Calculated properties

compound & symmetry & case & measured & functional & remark & calculated minimum vertical band gap [eV] \\
\hline
SnO2 & P3221 & - & SnO2 (P42/mnm): band gap = 3.6 eV (n-type) & r2SCAN & - & 2.362 \\
Cu$_{2}$GaScO$_{4}$ & P-3m1, trigonal & - & - & PBE+U & - & 2.258 \\
GaAl$_{2}$BAs$_{4}$ & P3m1, trigonal & - & - & PBE & doubtful: the gap is so narrow that the bands may be crossed or inverted & 0.105 \\
Ga$_{6}$P$_{2}$NAs$_{3}$ & P31m, trigonal & - & - & HSE06+D3(BJ) & - & 0.432 \\
ordered GaTe$_{0.5}$Se$_{0.5}$ & P3m1, trigonal & external pressure of 2 GPa & GaTe0.5Se0.5 (alloy, monoclinic, C2/m): band gap = 1.8 eV (nanostructure, photoluminescence) & r²SCAN+D3(BJ) & - & 0.749 \\
zinc-blende PbTe & F-43m & - & PbTe (rocksalt, Fm-3m): smallest direct gap = 0.32 eV (300 K) & GW (G0W0@PBE) & - & 1.508 \\
ScInN2 & R-3m & +3% uniaxial strain along [0001] & - & r2SCAN & - & 2.659 \\
rutile (TiO$_{2}$) & - & under uniaxial strain of -1% in the [001] direction & unstrained TiO2 (rutile, P42/mnm): smallest direct gap = 3.2 eV & GW (G0W0@PBE) & - & 3.231 \\
Hf$_{2}$ZrSSe$_{5}$ & P3m1, trigonal & (0001) plane strained biaxially by +1.5%, remaining dimensions unchanged & - & HSE06@PBE & - & 1.937 \\
Ca$_{2}$Ga$_{2}$O$_{5}$ & Ima2, orthorhombic & - & - & PBE & - & 2.182 \\
Na$_{3}$Ag$_{2}$F$_{5}$ & I4/mmm, tetragonal & - & - & PBEsol & doubtful: the gap is so narrow that the bands may be crossed or inverted & 1.185 \\
HfZrO4 & Cmmm & - & - & PBE & - & 3.607 \\
Al$_{2}$B$_{2}$N$_{3}$As & Pmm2, orthorhombic & external pressure of 4 GPa & - & HSE06@PBE & - & 1.387 \\
trigonal Al$_{2}$LuYO$_{6}$ & P$\bar{3}$m1, trigonal & under biaxial strain of +1% in the (10$\bar{1}$0) plane & - & PBEsol & - & 3.792 \\
PbBr$_{2}$ & P-3m1, trigonal & - & PbBr2 (Pnma): band gap = 4.1 eV (8 K, two-photon excitation spectroscopy) & LDA & - & 2.219 \\
ordered Si$_{0.5}$Ge$_{0.5}$ & Pm, monoclinic & under uniaxial strain of -3% in the [001] direction & - & HSEsol & doubtful: the step to a band edge, which was taken from another method's bands, may not hold here & 0.736 \\